Calculated properties

Crystal & Symmetry & System & observed & Functional & Remark & Result \\
\hline
orthorhombic SiS2 & Ibam & +2.4% biaxial strain in the (001) plane & - & SevenNet-0+D3(BJ) (machine-learned potential) & - & E_strain 2.096 meV/atom; mean in-plane stress (negative in compression) 0.536 GPa \\
Al₂AsSb & R3m & +4.5% shear strain between [1-100] and [0001] & - & GGA-PBE & - & lowest optical phonon frequency at Γ (imaginary shown as negative) 58.87 cm-1 \\
CoCu & P3m1 & +1% biaxial strain in the (0001) plane & - & GGA-PBE & - & lattice parameter along the a axis 2.535 Å; unit-cell parameter c 16.76 Å; density 8.718 g/cm3; average nearest-neighbor distance ⟨dNN⟩ 2.508 Å; shortest bond length from Cu to its first coordination sphere 2.535 Å; d_max from Cu to its first coordination shell 2.589 Å \\
MgCd₃Se₂Te₂ & P3m1 & - & - & AM05 & - & E_form -0.58 eV per atom \\
RhCu & P6̄m2 & +2% biaxial strain in the (0001) plane & - & SCAN & doubtful & magnetization M 0.25 μB/atom \\
B₃Al₃PSb₅ & P3m1 & - & - & PET-MAD-S 1.6 (machine-learned potential) & - & cell volume per atom 22.0 Å3/atom \\
cubic PbTiO3 & Pm-3m & - & - & GGA-PBEsol & - & calculated band gap Eg 1.55 eV \\
Ge₂Ga₂Se₅ & P3̄m1 & - & - & MS2 & - & mean density of states in a window of roughly ±0.2 eV centred on EF 0.152 states/eV per atom \\
hexagonal LiO & P63/mmc & - & optical gap = 3.0 eV (powder, 295 K, UV/Vis diffuse reflectance) & HSE06@PBE & - & calculated band gap Eg 4.42 eV \\
FeCo₂Pd & P4/mmm & - & - & GGA-PBEsol & - & E_form 0.04 eV per atom \\
GaAlN₂ & Cm & - & - & GGA-PBEsol & - & E_form -1.07 eV per atom \\
SnGe₃Si₂N₈ & Pm & - & - & MACE-MPA-0+D3(BJ) (machine-learned potential) & - & G_VRH 65.01 GPa; Young's modulus (Voigt–Reuss–Hill average) 173.2 GPa \\
LiAlZr₂O₆ & Pmm2 & - & - & PBE0@PBE & - & calculated Eg (direct) 5.052 eV \\
MoGeSi & Pnma & +2.4% biaxial strain in the (001) plane & - & r²SCAN & - & calculated band gap Eg 0.00 eV \\
LiAsO₂ & P4mm & - & - & PBE+D3 & doubtful & hole eff. mass (directional harmonic avg.) 0.938 m_e \\
MgCl2 & P-4m2 & - & - & PBE+D3(BJ) & - & static εr 4.9 \\
HfTiN₂ & P6̄m2 & - & - & SevenNet-l3i5 (machine-learned potential) & - & cell volume per atom 10.6 Å3/atom \\
MnP-type PtGe & - & -2.4% biaxial strain in the (001) plane & PtGe (Pnma): a = 5.732, b = 3.701, c = 6.088 Å (diffraction, on the paper's own axes) & GGA-PBEsol & - & lattice parameter along the a axis 5.603 Å; unit-cell edge length b 3.613 Å; unit-cell parameter c 6.261 Å; density 14.03 g/cm3; average nearest-neighbor distance ⟨dNN⟩ 2.472 Å; shortest bond length from Ge to its first coordination sphere 2.472 Å \\
Ga₄PAs₂Sb & R3m & - & - & PET-OMAD-S (machine-learned potential) & - & G_VRH 35.22 GPa; Young's modulus (Voigt–Reuss–Hill average) 88.82 GPa; C11 112.8 GPa; C12 36.89 GPa; C13 32.57 GPa; C33 128.1 GPa \\
PbZnSe2 & P3m1 & at 4 GPa & - & GGA-PBE & - & hole eff. mass (directional harmonic avg.) 0.412 m_e \\
Mg₃Sn₅O₈ & P4mm & - & - & PBE+D3(BJ) & - & E_form -1.68 eV per atom \\
raspite (PbWO₄) & - & +0.5% uniaxial strain along [100] & - & GGA-PBE & - & d_max from W to its first coordination shell 2.265 Å; average lateral strain -0.146 % \\
KO3Br & R3m & - & - & PBEsol+D3 & doubtful: it relaxed to a cell whose proportions differ from the given one's by over 8% & hole eff. mass (directional harmonic avg.) 1.446 m_e \\
SnGeSeTe & R3m & - & - & r²SCAN & doubtful: it includes the strain energy of another functional's geometry & E_form -0.20 eV per atom \\